With LDA, we obtain for TiMoSe4 (P-6m2) (-1% uniaxial strain along [0001]) a total energy per atom referenced to zero strain of 0.353 meV/atom and an axial stress under uniaxial loading (tensile positive) of -0.523 GPa.
With GGA-PBEsol, we obtain for TiMo2SnS8 (C2/m, monoclinic) an average volume per atom of 20 Å³ per atom.
Calculations on CdSiN2 (P3m1, trigonal) (under 3 GPa) with SevenNet-0 (machine-learned potential) yield an average volume per atom of 12 Å³ per atom.
With TPSS, we obtain for RuCuAl4 (P4/mmm, tetragonal) (remark: doubtful: it includes the strain energy of another functional's geometry) an enthalpy of formation of -0.2 eV/atom.
Calculations on PdIn (Pm-3m, cubic) with r²SCAN yield a D(E) averaged from about 0.2 eV below to about 0.2 eV above E_F of 0.315 states/eV per atom, an avg. Fermi velocity v_F of 11.04 10⁵ m/s, a Voigt–Reuss–Hill shear modulus of 33.93 GPa, a Young's modulus (Voigt–Reuss–Hill average) of 93.81 GPa, an elastic stiffness c11 of 154.4 GPa and an elastic stiffness c12 of 122.3 GPa.
Calculations on Sc2PbSnO6 (R-3, rhombohedral) with GGA-PBEsol yield a calculated density of 6.032 g/cm³, a mean nearest-neighbor separation of 2.091 Å, a unit cell dimension a of 5.675 Å, a c of 15.16 Å and an average Sc-site bond length (6 nearest neighbors) of 2.151 Å.
Calculations on HfCo3P2 (P6/mmm, hexagonal) with revPBE yield an average volume per atom of 13 Å³ per atom.
Calculations on ordered Ge0.75Si0.25 (R3m, rhombohedral) with revTPSS (remark: doubtful: it includes the strain energy of another functional's geometry) yield an enthalpy of formation of 0.0 eV/atom.
Calculations on ordered Ge0.5Si2.5N4 (I-4, tetragonal) ((001) biaxial strain, ε = -0.8%) with GGA-PBEsol yield a conduction-band effective mass of 0.61 mₑ.
Calculations on Ba2FeAs2 (Ibam) with GGA-PBE yield an average volume per atom of 30 Å³ per atom.
With PBE+U, we obtain for NaLi2Mn6O12 (P-3, trigonal) a magnetization M of 1.0 Bohr magnetons per atom.
With r2SCAN0, we obtain for Rb5AuSe3 (P-62m, hexagonal) a calculated band gap of 2.2 eV.
As measured, MnNiO3 (R-3) has a saturation moment per atom of 0.088 μB (298 K, room temperature, not ground state). With r²SCAN, we obtain for ilmenite-type MnNiO3 a magnetization M of 0.2 Bohr magnetons per atom.
Calculations on umangite (Cu3Se2) ((001) biaxial strain, ε = +2%) with LDA yield a calculated band gap of 0.0 eV.
With SCAN, we obtain for Pb4C3Ge (Pmm2) (remark: doubtful: it includes the strain energy of another functional's geometry) an enthalpy of formation of 1.1 eV/atom.
With r²SCAN, we obtain for ordered CaSe0.25Te0.75 (P-4m2, tetragonal) a directional harmonic mean hole mass ⟨1/m_h*⟩⁻¹ of 1.468 mₑ.
Calculations on InAlSb2 (P3m1) with GGA-PBEsol yield a calculated density of 5.030 g/cm³, a mean nearest-neighbor separation of 2.718 Å, a unit cell dimension a of 4.480 Å, a c of 21.95 Å and an average In-site bond length (4 nearest neighbors) of 2.788 Å.
Calculations on MoWSSe3 (P3m1, trigonal) (uniaxially strained by +3% along [0001]) with LDA (remark: doubtful) yield a conduction-band effective mass of 0.60 mₑ.
In the lab, GaAs (F-43m) shows a bulk modulus of 75.4 GPa (single crystal, 298 K, from single-crystal elastic constants). With GGA-PBE, we obtain for zinc-blende gallium arsenide (F-43m, cubic) a bulk elastic modulus of 59 GPa.
With GGA-PBEsol, we obtain for ordered NbAs0.5P0.5 (Pc, monoclinic) (uniaxially strained by +0.75% along [001]) an average volume per atom of 16 Å³ per atom.
Calculations on Na3ClI2 (P-3m1, trigonal) with GGA-PBE (remark: without LO-TO splitting) yield an ω_max(Γ) of 189 1/cm.
Calculations on PbSnZr2O6 (R3m) with GGA-PBEsol yield an average volume per atom of 15 Å³ per atom.
With GGA-PBEsol, we obtain for PdRuSi (P-62m) (-1% biaxial strain in the (0001) plane) a D(E) averaged from about 0.2 eV below to about 0.2 eV above E_F of 0.940 states/eV per atom, an electron spin polarization in an energy window around E_F of -4.30 %, a highest spin magnetic moment among all atomic sites of 0.100 μ_B, a total energy per atom referenced to zero strain of 2.310 meV/atom and a mean in-plane normal stress in the tension-positive convention of -2.534 GPa.
Calculations on Hf4C3N (R-3m, rhombohedral) ((11-20) biaxial strain, ε = +1.2%) with PET-OMat-S (machine-learned potential) yield a total energy per atom referenced to zero strain of 5.719 meV/atom and a mean in-plane normal stress in the tension-positive convention of 6.111 GPa.
With GGA-PBEsol, we obtain for GaAl2As3 (Imm2) (+1% biaxial strain in the (001) plane) an average volume per atom of 23 Å³ per atom.
In experiments on Rh (Fm-3m), the volume is 13.75 Å³/atom (diffraction). Calculations on fcc rhodium with GFN1-xTB (tight binding) yield an average volume per atom of 14 Å³ per atom.
Calculations on Sn2S2SeTe (P3m1, trigonal) with PBE+D3(BJ) yield an average volume per atom of 25 Å³ per atom.
Calculations on Co3PdGeSi3 (Pm, monoclinic) with revPBE yield an average volume per atom of 13 Å³ per atom.
As measured, Cu (Fm-3m) has a shear modulus of 48 GPa (fcc), a Young's modulus of 129.8 GPa (isotropic), a C11 of 168 GPa (single crystal, 300 K) and a C12 of 123 GPa (fcc, single crystal, 298 K). With GGA-PBEsol, we obtain for fcc copper a D(E) averaged from about 0.2 eV below to about 0.2 eV above E_F of 0.296 states/eV per atom, an avg. Fermi velocity v_F of 10.98 10⁵ m/s, a Voigt–Reuss–Hill shear modulus of 58.93 GPa, a Young's modulus (Voigt–Reuss–Hill average) of 158.1 GPa, an elastic stiffness c11 of 206.1 GPa and an elastic stiffness c12 of 146.0 GPa.
With PBEsol+D3(BJ), we obtain for CuAlSSe (R3m, rhombohedral) ((11-20) biaxial strain, ε = -0.75%) a total energy per atom referenced to zero strain of 0.811 meV/atom and a mean in-plane normal stress in the tension-positive convention of -0.910 GPa.
Calculations on CuInBi (I4mm) (on the lattice of CuInSn) with rev-vdW-DF2 yield a mean nearest-neighbor separation of 2.847 Å and an average Bi-site bond length (13 nearest neighbors) of 3.231 Å.
Calculations on TaWMo2Se8 (Pmm2, orthorhombic) with PBE+D3(BJ) yield an enthalpy of formation of -0.7 eV/atom.